Formula	Symmetry	Case	Theory	Result	measured
lead metaniobate	R3, rhombohedral	under biaxial strain of +0.5% in the (0001) plane	GGA-PBE	lattice parameter a 10.68 Å; unit cell dimension c 11.83 Å; density 6.249 g cm⁻³; mean nearest-neighbour (NN) spacing 1.973 Å; min. O–1NN distance 1.818 Å; d_max from O to its first coordination shell 2.336 Å	unstrained PbNb2O6 (phase not stated): density 6.6 g/cm³ (298 K)
MgZn₃O₄	Amm2, orthorhombic	-	r2SCAN+D4	calculated direct band gap 1.691 eV	Mg0.25Zn0.75O (alloy, wurtzite, P63mc): band gap 3.8 eV (film, 300 K, optical absorption)
AuScO₃	C2/c, monoclinic	-	SevenNet-0 (machine-learned potential)	frequency of the lowest Γ-point optical mode (negative values denote imaginary frequencies) 84.07 1/cm	-
SnGeS₂	Pmc2₁, orthorhombic	in the unit cell of PbGeS₂	GW (G₀W₀@PBE)	calculated direct band gap 1.605 eV	-